compound, space group, case, functional, remark, atomic volume [A^3/atom], expt.
monoclinic C3H3FN2O3, "P2_1/m, No. 11", -, rVV10, -, 10.6, -
Ir8Ni, I4/mmm, -0.75% uniaxial strain along [100], r²SCAN, -, 13.8, -
orthorhombic Ca2Pt2Al, "Immm, No. 71", +1.5% uniaxial strain along [001], PET-OMat-S (machine-learned potential), -, 21.9, -
Pt2Cu2Ga, R-3m, -, HSE06, -, 14.0, -
Ga5ScN6, Pmm2, -, PBEsol, -, 11.8, -
hexagonal YAuO2, "P6_3/mmc, No. 194", +0.5% biaxial strain in the (0001) plane, CHGNet 0.3.0+D3(BJ) (machine-learned potential), -, 16.6, -
trigonal In5GaAs6, "P3m1, No. 156", -, PET-OMAD-S (machine-learned potential), -, 27.4, -
CaPdGe, P21/c, -, HSE12s, -, 20.7, -
trigonal Ge3S2Te4, "P3m1, No. 156", at 4 GPa, vdW-DF3-opt2, -, 22.7, -
C5FeO5, C2/c, at 0.5 GPa, r2SCAN+rVV10, -, 14.2, C5FeO5 (C2/c) at ambient pressure: volume = 16.01 Å³/atom (diffraction)
orthorhombic VAu2, "Cmcm, No. 63", +3.6% biaxial strain in the (010) plane, HSE06, -, 17.9, unstrained VAu2 (Cmcm): volume = 15.93 Å³/atom (diffraction)
trigonal Sn3Cl2Br4, "P-3m1, No. 164", -, r2SCAN+rVV10, -, 32.2, -
PbSiC2, Pmm2, at 1 GPa, rev-vdW-DF2, -, 15.4, -
monoclinic Ta3Nb7, "C2/m, No. 12", -, PBEsol, -, 17.6, -
orthorhombic PbCu3O2Se2, "Fmm2, No. 42", -, HSE06, -, 19.7, -
tetragonal Ba2SrHf3O9, "P4/mmm, No. 123", -, SevenNet-0 (machine-learned potential), -, 14.6, -
rhombohedral HfZr2Co9, "R-3m, No. 166", +2% biaxial strain in the (0001) plane, r²SCAN, -, 12.9, -
orthorhombic La4Ge2SSe, "Imma, No. 74", Imma order with 62% unlike pairs, PBEsol, -, 27.7, -
monoclinic CsCrSb2S7, "C2, No. 5", spins parallel, LDA, doubtful: the cell isn't fully relaxed, 27.1, -
monoclinic Cs2CaMg2Te4, "C2/m, No. 12", -, PBEsol, -, 36.7, -
triclinic Tl2GeSe3, "P-1, No. 2", -, PET-OMAD-S (machine-learned potential), -, 28.2, -
monoclinic PbGe5, "P2_1/m, No. 11", -, r²SCAN, -, 25.6, -
tetragonal BaSrMg2Si2, "P4mm, No. 99", -, LDA, -, 25.7, -
LaInWO6, P312, -, PET-OMat-S (machine-learned potential), -, 14.8, -